Calculated properties

[LDA] Fe6SiC2F6 (P-31m, trigonal), using the Ti6SiC2F6 cell parameters: near-Fermi-level density of states (DOS, window half-width ≈ 0.4 eV) = 1.113 states/eV per atom, spin polarisation near the Fermi level = -63.13 %, highest spin magnetic moment among all atomic sites = 2.670 μB
[LDA] Na2Sn2O5 (C2/m, monoclinic): calculated smallest direct gap = 1.052 eV
[LDA] alpha-tin(II) oxide: near-Fermi-level density of states (DOS, window half-width ≈ 0.2 eV) = 0.050 states/eV per atom
[r2SCAN] CaRuPb2O6 (R-3, rhombohedral), +4.5% [1-100] uniaxial strain: magnetization M = 0.2 μB per atom
[PBEsol] RhNi2Cu2Al5 (P4mm, tetragonal), ε_biax = +1% in the (001) plane (remark: doubtful): total energy per atom referenced to zero strain = 1.327 meV per atom
[GFN1-xTB (tight binding)] diamond cubic Si (Fd-3m): calculated Vickers hardness (empirical relation) = 7.099 GPa, longitudinal sound speed in the polycrystalline material = 8.316 km s⁻¹, isotropic aggregate VS = 4.707 km s⁻¹, Debye temperature from elastic constants = 556.4 K [experiment: Knoop hardness = 1150 kgf/mm² (diamond, 300 K), longitudinal speed of sound = 9.1 km/s, transverse speed of sound = 5.34 km/s, Debye temperature = 640 K (diamond, 300 K)]
[rVV10] C7H5Br2NO2 (P-1, triclinic), +1% [010] uniaxial strain: volume = 12 A^3/atom [experiment: unstrained C7H5Br2NO2 (P-1): volume = 12.35 Å³/atom (293 K, diffraction)]
[r2SCAN] Ag5Zn4 (I4/mmm): D_calc = 9.284 g/cm^3, average distance from each atom to its closest neighbor = 2.763 Å, unit-cell parameter a = 2.897 Å, lattice parameter c = 34.14 Å, mean first-shell distance at the Zn site = 2.765 Å
[PBEsol+DMFT] copper(II) hexafluorozirconate (I4/m, tetragonal): calculated E_gap = 5.8 eV
[WC] LiNbO3-type ZnSnO3 (R3c), +3.6% uniaxial strain along [1-100]: electron effective mass = 0.18 mₑ
[r2SCAN] BeMn3Te4 (P-4m2, tetragonal), +0.75% [110] uniaxial strain (remark: doubtful): directionally averaged hole effective mass (harmonic mean) = 0.768 mₑ
[mTASK] SmSF (P4/nmm, tetragonal), P = 12 GPa: near-Fermi-level density of states (DOS, window half-width ≈ 0.2 eV) = 0.907 states/eV per atom, spin polarisation near the Fermi level = 99.96 %, highest spin magnetic moment among all atomic sites = 5.073 μB